DFT results

## rhombohedral LiMg4Sb3 in R-3m, no. 166
r2SCAN+rVV10 results
energy of formation: -0.6 eV per atom

## orthorhombic YO(IO3) in Pca21, no. 29
HSE results
calculated least direct gap: 4.20 eV
calculated band gap with spin-orbit coupling: 3.99 eV

## monoclinic TlBiF4 in C2/m, no. 12
r2SCAN+rVV10 results
energy of formation: -2.4 eV per atom

## cubic LiPtSn in F-43m, no. 216
r2SCAN, for the best-conducting or the mean polarisation results
remark: above a zero of ε1 at 4.38 eV that is too damped to count
energy of the lowest plasmon for the best-conducting or the mean polarisation: 7.35 eV

## NiAs-type TiS, compare: structure
RPBE against the same structure results
energy in RPBE above the lower structure in its try's report: 50 meV per atom

## orthorhombic CdTeO3 in Pnma, no. 62
an optimally tuned hybrid (PBE-based) results
tuned share of exact exchange at short range: 21.5 %
spread of the Wannier function that it's tuned on: 1.42 Å²

## 312 MAX phase Hf3SnC2
r²SCAN results
volume: 16 Å³ per atom

## triclinic Zr2Te4O11Cl2 in P-1, no. 2
r2SCAN+rVV10 results
static permittivity: 16

## monoclinic KNaBiSbSe4 in C2, no. 5
HSE results
calculated least direct gap: 1.68 eV

## rhombohedral Sr2Y5As5 in R-3m, no. 166
r2SCAN+rVV10 results
volume: 29 Å³ per atom

## trigonal La2Cd3Sn in P3m1, no. 156
GGA-PBEsol results
density: 7.57 g/cm³
states at Fermi level: 0.20 per eV per atom

## tetragonal Cs2PtI6 in I4mm, no. 107
HSE06 with spin-orbit coupling results
excess of the least direct gap over the band gap by HSE06 with spin-orbit coupling: 0.29 eV
narrowing of HSE06's band gap by spin-orbit coupling: 0.25 eV

## rhombohedral LaAlO3 in R-3c, no. 167, start: r²SCAN
GW (G₀W₀@r2SCAN) results
calculated band gap: 6.0 eV
measured: band gap = 5.6 eV (single crystal, optical measurement)

## trigonal PdHBr in P3m1, no. 156
r2SCAN+rVV10 results
volume: 18 Å³ per atom

## trigonal TbZnSbTe in P3m1, no. 156
r²SCAN results
density: 6.65 g/cm³
energy above competing phases: 39 meV/atom

## RaPb2F6 in P-3m1
HSE results
energy of formation: -2.9 eV per atom

## tetragonal LiBiSe2 in P4/mmm, no. 123
HSE results
calculated band gap: 0.0 eV

## orthorhombic SrCu2O3 in Cmmm, no. 65
rev-vdW-DF2 results
largest atomic moment: 0.26 μB
magnetisation: 0.00 T
lead of parallel spins over the best other order: -8 meV per magnetic atom

## orthorhombic ZnAu2Br4 in Ima2, no. 46
r2SCAN+rVV10 results
calculated least direct gap: 2.96 eV

## hexagonal YCuTe2 in P63mc, no. 186
HSE results
volume: 29 Å³ per atom

## tetragonal SbOI in P4/nmm, no. 129
r2SCAN+rVV10 results
volume: 23 Å³ per atom

## ZnSb2O3Cl2 in Pnma
r2SCAN+rVV10 results
remark: without LO-TO splitting
top optical phonon: 802 cm⁻¹

## orthorhombic TeO2 in Fdd2, no. 43
r²SCAN results
volume: 16 Å³ per atom
measured: TeO2 (P41212): volume = 14.70 Å³/atom (diffraction)

## monoclinic Na2VO2N in C2/c, no. 15
r2SCAN+rVV10 results
calculated band gap: 2.2 eV